Boltzmann equation in r2SCAN run on pyrochlore lanthanum stannate, temperature: 300, grain: 20 finished: average κL at 300 K (BTE, r2SCAN) = 6.98 W m⁻¹ K⁻¹, lattice contribution to the thermal conductivity along the least conducting axis at 300 K, calculated by solving the BTE with the r²SCAN functional = 6.98 W m⁻¹ K⁻¹, ratio of κL in the most conductive direction to that in the least conductive at 300 K (Boltzmann transport, r²SCAN) = 1.00, mean ratio of phonon line width to phonon frequency at 300 K (DFT-BTE, r2SCAN) = 2.2 %, fractional contribution of intermode tunnelling to κph at T = 300 K from the phonon Boltzmann equation in r2SCAN = 6 %, r2SCAN lattice thermal conductivity at 300 K for a grain size of 20 nm = 2.3 W m⁻¹ K⁻¹
Boltzmann equation in r2SCAN+rVV10 run on NbSeCl in P-3m1, temperature: 300 finished: average κL at 300 K (BTE, r2SCAN) = 28.18 W m⁻¹ K⁻¹, lattice contribution to the thermal conductivity along the least conducting axis at 300 K, calculated by solving the BTE with the r²SCAN functional = 1.59 W m⁻¹ K⁻¹, ratio of κL in the most conductive direction to that in the least conductive at 300 K (Boltzmann transport, r²SCAN) = 26.11, mean ratio of phonon line width to phonon frequency at 300 K (DFT-BTE, r2SCAN) = 0.3 %, fractional contribution of intermode tunnelling to κph at T = 300 K from the phonon Boltzmann equation in r2SCAN = 0.0 %
Boltzmann equation in r2SCAN run on O8 Pt3 Zn2 in C2/m, temperature: 300 finished: average κL at 300 K (BTE, r2SCAN) = 32.36 W m⁻¹ K⁻¹, fractional contribution of intermode tunnelling to κph at T = 300 K from the phonon Boltzmann equation in r2SCAN = 1 %
Boltzmann equation in r2SCAN run on Dy4 Ge3 S12 in R3c, temperature: 300 finished: average κL at 300 K (BTE, r2SCAN) = 0.53 W m⁻¹ K⁻¹, lattice contribution to the thermal conductivity along the least conducting axis at 300 K, calculated by solving the BTE with the r²SCAN functional = 0.41 W m⁻¹ K⁻¹, ratio of κL in the most conductive direction to that in the least conductive at 300 K (Boltzmann transport, r²SCAN) = 1.85, mean phonon Γ/ω (r2SCAN, 300 K) = 3.3 %, relative coherence contribution to the lattice thermal conductivity at 300 K (r2SCAN) = 44 %
Boltzmann equation in r2SCAN run on La6MoO12 in R-3, temperature: 300 finished: average κL at 300 K (BTE, r2SCAN) = 3.00 W m⁻¹ K⁻¹
Boltzmann equation in r2SCAN+rVV10 run on Al2 As2 Sr1 in P63/mmc, temperature: 300, grain: 50 finished: average κL at 300 K (BTE, r2SCAN) = 10.91 W m⁻¹ K⁻¹, lattice contribution to the thermal conductivity along the least conducting axis at 300 K, calculated by solving the BTE with the r²SCAN functional = 7.89 W m⁻¹ K⁻¹, ratio of κL in the most conductive direction to that in the least conductive at 300 K (Boltzmann transport, r²SCAN) = 1.57, mean ratio of phonon line width to phonon frequency at 300 K (DFT-BTE, r2SCAN) = 0.7 %, fractional contribution of intermode tunnelling to κph at T = 300 K from the phonon Boltzmann equation in r2SCAN = 1 %, phonon thermal conductivity of a polycrystal with 50 nm grains at 300 K from r²SCAN with van der Waals interactions = 5.3 W m⁻¹ K⁻¹
Boltzmann equation in r2SCAN run on Al1 B1 O4 Sn1 in Pnma, temperature: 300 finished: average κL at 300 K (BTE, r2SCAN) = 7.54 W m⁻¹ K⁻¹, lattice thermal conductivity along the least conductive direction at 300 K (r2SCAN) = 6.08 W m⁻¹ K⁻¹, κph anisotropy (most conductive over least conductive direction) at T = 300 K in r2SCAN = 1.6, mean phonon Γ/ω (r2SCAN, 300 K) = 1.3 %, fractional contribution of intermode tunnelling to κph at T = 300 K from the phonon Boltzmann equation in r2SCAN = 6 %
Boltzmann equation in r2SCAN run on lithium beryllium silicate in I-42m, temperature: 300 finished: average κL at 300 K (BTE, r2SCAN) = 54.94 W m⁻¹ K⁻¹, lattice thermal conductivity along the least conductive direction at 300 K (r2SCAN) = 29.06 W m⁻¹ K⁻¹, κph anisotropy (most conductive over least conductive direction) at T = 300 K in r2SCAN = 2.3, mean phonon Γ/ω (r2SCAN, 300 K) = 0.5 %, fractional contribution of intermode tunnelling to κph at T = 300 K from the phonon Boltzmann equation in r2SCAN = 1 %
Boltzmann equation in r2SCAN run on CsZnSb2 in P21/c finished: average κL at 300 K (BTE, r2SCAN) = 0.39 W m⁻¹ K⁻¹, ratio of κL in the most conductive direction to that in the least conductive at 300 K (Boltzmann transport, r²SCAN) = 2.18, lattice contribution to the thermal conductivity along the least conducting axis at 300 K, calculated by solving the BTE with the r²SCAN functional = 0.22 W m⁻¹ K⁻¹
Boltzmann equation in r2SCAN run on Sc4OsCl4 in C2/c finished: average κL at 300 K (BTE, r2SCAN) = 2.75 W m⁻¹ K⁻¹
Boltzmann equation in r2SCAN+rVV10 run on As4 Ca3 Cu2 Mg2 in P-3m1, temperature: 300 finished: average κL at 300 K (BTE, r2SCAN) = 4.35 W m⁻¹ K⁻¹
Boltzmann equation in r2SCAN run on Ge1 Na2 O6 Te1 in P-31c, temperature: 300 finished: average κL at 300 K (BTE, r2SCAN) = 8.00 W m⁻¹ K⁻¹
Boltzmann equation in r2SCAN run on Ho1 La3 O4 Te2 in P4mm, temperature: 300 finished: average κL at 300 K (BTE, r2SCAN) = 4.37 W m⁻¹ K⁻¹, lattice thermal conductivity along the least conductive direction at 300 K (r2SCAN) = 1.61 W m⁻¹ K⁻¹, κph anisotropy (most conductive over least conductive direction) at T = 300 K in r2SCAN = 3.6, mean phonon Γ/ω (r2SCAN, 300 K) = 1.9 %, fractional contribution of intermode tunnelling to κph at T = 300 K from the phonon Boltzmann equation in r2SCAN = 4 %
Boltzmann equation in r2SCAN run on lead magnesium tungstate in Pmn21, temperature: 300 finished: average κL at 300 K (BTE, r2SCAN) = 1.31 W m⁻¹ K⁻¹
Boltzmann equation in r2SCAN run on Ac1 O2 Pr1 Te1 in P4/nmm, temperature: 300 finished: average κL at 300 K (BTE, r2SCAN) = 6.56 W m⁻¹ K⁻¹, lattice thermal conductivity along the least conductive direction at 300 K (r2SCAN) = 2.14 W m⁻¹ K⁻¹, κph anisotropy (most conductive over least conductive direction) at T = 300 K in r2SCAN = 4.1, mean phonon Γ/ω (r2SCAN, 300 K) = 1.2 %, fractional contribution of intermode tunnelling to κph at T = 300 K from the phonon Boltzmann equation in r2SCAN = 2 %
Boltzmann equation in r2SCAN run on BaPt2O4 in Pnma, temperature: 300 finished: average κL at 300 K (BTE, r2SCAN) = 10.65 W m⁻¹ K⁻¹, lattice thermal conductivity along the least conductive direction at 300 K (r2SCAN) = 3.69 W m⁻¹ K⁻¹, κph anisotropy (most conductive over least conductive direction) at T = 300 K in r2SCAN = 5.6, mean phonon Γ/ω (r2SCAN, 300 K) = 0.7 %, fractional contribution of intermode tunnelling to κph at T = 300 K from the phonon Boltzmann equation in r2SCAN = 2 %
Boltzmann equation in r2SCAN+rVV10 run on neodymium bromide in Cmcm finished: average κL at 300 K (BTE, r2SCAN) = 2.06 W m⁻¹ K⁻¹, lattice contribution to the thermal conductivity along the least conducting axis at 300 K, calculated by solving the BTE with the r²SCAN functional = 0.67 W m⁻¹ K⁻¹, fractional contribution of intermode tunnelling to κph at T = 300 K from the phonon Boltzmann equation in r2SCAN = 5 %, mean relative phonon linewidth at 300 K (dispersion-corrected r2SCAN) = 2.3 %, lattice thermal conductivity anisotropy κ_max/κ_min at 300 K (dispersion-corrected r2SCAN) = 4.6
Boltzmann equation in r2SCAN+D4 run on CdI2-type hafnium disulfide finished: average κL at 300 K (BTE, r2SCAN) = 13.13 W m⁻¹ K⁻¹
Boltzmann equation in r2SCAN run on F6 Pd1 Ra1 in R-3, temperature: 300 finished: average κL at 300 K (BTE, r2SCAN) = 2.41 W m⁻¹ K⁻¹
Boltzmann equation in r2SCAN run on Ir1 K1 Se2 in R-3m, temperature: 300 finished: average κL at 300 K (BTE, r2SCAN) = 6.48 W m⁻¹ K⁻¹, lattice thermal conductivity along the least conductive direction at 300 K (r2SCAN) = 2.26 W m⁻¹ K⁻¹, κph anisotropy (most conductive over least conductive direction) at T = 300 K in r2SCAN = 3.8, mean phonon Γ/ω (r2SCAN, 300 K) = 1.0 %, fractional contribution of intermode tunnelling to κph at T = 300 K from the phonon Boltzmann equation in r2SCAN = 1 %
Boltzmann equation in r2SCAN run on scheelite-type CaZnF4, temperature: 300 finished: average κL at 300 K (BTE, r2SCAN) = 2.00 W m⁻¹ K⁻¹
Boltzmann equation in r2SCAN run on Ca2 Mg2 O12 Sb2 W1 in C2/m, temperature: 300 finished: average κL at 300 K (BTE, r2SCAN) = 6.13 W m⁻¹ K⁻¹
Boltzmann equation in r2SCAN+rVV10 run on Br4 C1 Mg1 Y2 in R-3m, temperature: 300 finished: average κL at 300 K (BTE, r2SCAN) = 5.13 W m⁻¹ K⁻¹, mean relative phonon linewidth at 300 K (dispersion-corrected r2SCAN) = 2.1 %, fractional contribution of intermode tunnelling to κph at T = 300 K from the phonon Boltzmann equation in r2SCAN = 5 %
Boltzmann equation in r2SCAN run on marcasite-type osmium diphosphide, temperature: 300, grain: 50 finished: average κL at 300 K (BTE, r2SCAN) = 39.10 W m⁻¹ K⁻¹, r2SCAN lattice thermal conductivity at 300 K for a grain size of 50 nm = 12.6 W m⁻¹ K⁻¹
Boltzmann equation in r2SCAN run on NaTa(BO3)2 in R-3c, temperature: 300 finished: average κL at 300 K (BTE, r2SCAN) = 5.44 W m⁻¹ K⁻¹, lattice thermal conductivity along the least conductive direction at 300 K (r2SCAN) = 2.21 W m⁻¹ K⁻¹, κph anisotropy (most conductive over least conductive direction) at T = 300 K in r2SCAN = 3.2, mean phonon Γ/ω (r2SCAN, 300 K) = 2.8 %, fractional contribution of intermode tunnelling to κph at T = 300 K from the phonon Boltzmann equation in r2SCAN = 7 %
Boltzmann equation in r2SCAN+D4 run on Al1 S3 Si1 in P-31m, temperature: 300 finished: average κL at 300 K (BTE, r2SCAN) = 13.09 W m⁻¹ K⁻¹, lattice contribution to the thermal conductivity along the least conducting axis at 300 K, calculated by solving the BTE with the r²SCAN functional = 1.64 W m⁻¹ K⁻¹, fractional contribution of intermode tunnelling to κph at T = 300 K from the phonon Boltzmann equation in r2SCAN = 3 %
Boltzmann equation in r2SCAN run on chalcopyrite silver gallium sulfide, temperature: 300 finished: average κL at 300 K (BTE, r2SCAN) = 1.04 W m⁻¹ K⁻¹, lattice contribution to the thermal conductivity along the least conducting axis at 300 K, calculated by solving the BTE with the r²SCAN functional = 0.93 W m⁻¹ K⁻¹, ratio of κL in the most conductive direction to that in the least conductive at 300 K (Boltzmann transport, r²SCAN) = 1.18 [observed: thermal conductivity = 1.4 W/(m K) (chalcopyrite)]
Boltzmann equation in r2SCAN run on double perovskite LiLa2TaO6 finished: average κL at 300 K (BTE, r2SCAN) = 2.12 W m⁻¹ K⁻¹
Boltzmann equation in r2SCAN run on Be1 Li1 Sb1 in F-43m, temperature: 300, grain: 50 finished: average κL at 300 K (BTE, r2SCAN) = 44.07 W m⁻¹ K⁻¹, r2SCAN lattice thermal conductivity at 300 K for a grain size of 50 nm = 10.0 W m⁻¹ K⁻¹
Boltzmann equation in r2SCAN run on AlTaO4 in P2/c, temperature: 300, grain: 20 finished: average κL at 300 K (BTE, r2SCAN) = 11.47 W m⁻¹ K⁻¹, r2SCAN lattice thermal conductivity at 300 K for a grain size of 20 nm = 4.6 W m⁻¹ K⁻¹ [observed: AlTaO4 (C2/m): thermal conductivity = 3.9 W/(m K) (polycrystal, 94.5% dense, 298 K, laser flash with DSC heat capacity)]
Boltzmann equation in r2SCAN run on Ca2ScTaO6 in R3, temperature: 300, grain: 20 finished: average κL at 300 K (BTE, r2SCAN) = 5.49 W m⁻¹ K⁻¹, lattice contribution to the thermal conductivity along the least conducting axis at 300 K, calculated by solving the BTE with the r²SCAN functional = 5.01 W m⁻¹ K⁻¹, ratio of κL in the most conductive direction to that in the least conductive at 300 K (Boltzmann transport, r²SCAN) = 1.14, mean ratio of phonon line width to phonon frequency at 300 K (DFT-BTE, r2SCAN) = 2.4 %, fractional contribution of intermode tunnelling to κph at T = 300 K from the phonon Boltzmann equation in r2SCAN = 8 %, direction-averaged κL (r2SCAN, phonon BTE, 300 K, grain size 20 nm) = 2.39 W m⁻¹ K⁻¹
Boltzmann equation in r2SCAN run on CoP2 in P21/c, temperature: 300 finished: average κL at 300 K (BTE, r2SCAN) = 57.19 W m⁻¹ K⁻¹, fractional contribution of intermode tunnelling to κph at T = 300 K from the phonon Boltzmann equation in r2SCAN = 0.0 %